At the HSE level, KNa2Au3BiSb [R3m] shows a volume of 27.5 Å^3/atom.

According to r²SCAN, Rb2K2Sr3CaBi4 [Fmm2] has a volume of 46.0 Å^3/atom.

At the SevenNet-l3i5 (machine-learned potential) level, In5Al2As4P3 [R3m] shows a volume of 26.4 Å^3/atom.

At the GGA-PBEsol level, tetragonal HfY2LaO [P4/mmm, #123] shows a volume of 22.6 Å^3/atom.

At the optB88-vdW level, rhombohedral TlPF6 [R-3m, #166] shows a volume of 14.9 Å^3/atom. Measurements on TlPF6 (Pa-3) find a volume of 15.64 Å³/atom (diffraction).

At the PET-OMat-S (machine-learned potential) level, orthorhombic InAlPBi [Pmc2_1, #26] shows a volume of 29.3 Å^3/atom.

According to PET-OMAD-S (machine-learned potential), AlTa2C MAX phase has a volume of 14.1 Å^3/atom.

According to HSE, orthorhombic CGe2Si2 [Imm2, #44] has a volume of 16.8 Å^3/atom.

According to GGA-PBEsol, tetragonal InBN2 [P-4m2, #115] (ε_biax = +1.5% in the (110) plane) has a volume of 10.0 Å^3/atom.

According to OFR2, monoclinic Ni2La2Ca [P2/m, #10] has a volume of 25.9 Å^3/atom.

At the r²SCAN level, AlBN2 [Pmc21] (-0.5% biaxial strain in the (001) plane) shows a volume of 8.0 Å^3/atom.

At the SevenNet-l3i5 (machine-learned potential) level, cubic YMg2 [Fd-3m, #227] shows a volume of 26.0 Å^3/atom. In experiments on YMg2 (P63/mmc), the volume is 25.65 Å³/atom (diffraction).